First-principles data

Task: estimate the r2SCAN, from the optical spectrum result for ThAsSe (space group P4/nmm).
Answer: plasma frequency of the Drude term 4.95 eV

Q: What does r2SCAN give for Hg₂AcO (space group P4/nmm)?
A: The B0 is 55 GPa.

Q: What does r2SCAN give for AlPd₆Se₂ (space group I-4m2)?
A: The B0 is 121 GPa.

Q: What does r2SCAN give for TiY₂O₅ (space group Cmc2₁)?
A: The total magnetic moment per atom is 0.0 μB per atom.

Task: estimate the r2SCAN+rVV10 result for Sb₂AsS₂ (space group C2/m).
Answer: mean atomic volume 25 A^3/atom
Measurements on it find a volume of 24.04 Å³/atom (diffraction).

Q: What does the Wannier-Mott model (on r2SCAN's masses and permittivity) give for Al₂GeSe (space group I-42d) (remark: by the Wannier-Mott model)?
A: The calculated exciton binding energy included in the optical gap is 0.03 eV.

Q: What does HSE06 give for WBi₁₄O₂₄ (space group P1)?
A: The formation enthalpy is -1.2 eV/atom.

Task: estimate the r2SCAN+rVV10 result for MoTa₃S₈ (space group Cm).
Answer: total magnetic moment per atom 0.0 μB per atom

Task: estimate the HSE06 result for Zr₇Ca₂O₁₆ (space group R-3).
Answer: calculated electronic band gap 5.5 eV

Q: What does HSE06, on the structure from r2SCAN+U give for Ti₂AlO₅ (space group Cmc2₁)?
A: The high-frequency dielectric constant is 4.79.

Q: What does Boltzmann equation in r2SCAN+U, with Ba's mass set to 40 give for BaCr2O4 (space group Pmmn) (temperature: 300, mass of: Ba, mass: 40.0) (remark: without scattering by spins)?
A: The κl,avg (300 K, BTE, r2SCAN+U, mass of one element modified) is 17.29 W m⁻¹ K⁻¹, the κL along the highest-κL direction with one element's mass modified (BTE, r²SCAN+U, 300 K) is 23.31 W m⁻¹ K⁻¹, the smallest principal value of the lattice thermal conductivity tensor at 300 K from the Boltzmann transport equation with r²SCAN+U and a modified mass for one element is 8.89 W m⁻¹ K⁻¹, the ratio of highest to lowest directional lattice thermal conductivity at 300 K from the Boltzmann transport equation with r2SCAN+U and a modified atomic mass for one element is 2.62, the r2SCAN+U BTE mean phonon thermal conductivity κph at 300 K with no isotope disorder and the mass of one element substituted is 17.56 W m⁻¹ K⁻¹ and the κ_lat(300 K) along the a axis from the BTE with r2SCAN+U force constants and mass substitution on one element is 19.68 W m⁻¹ K⁻¹.

Q: What does DD-RSH-CAM with spin-orbit coupling give for langbeinite-type Be₃Ca₂Rb₂F₁₂?
A: The calculated electronic band gap is 14.0 eV.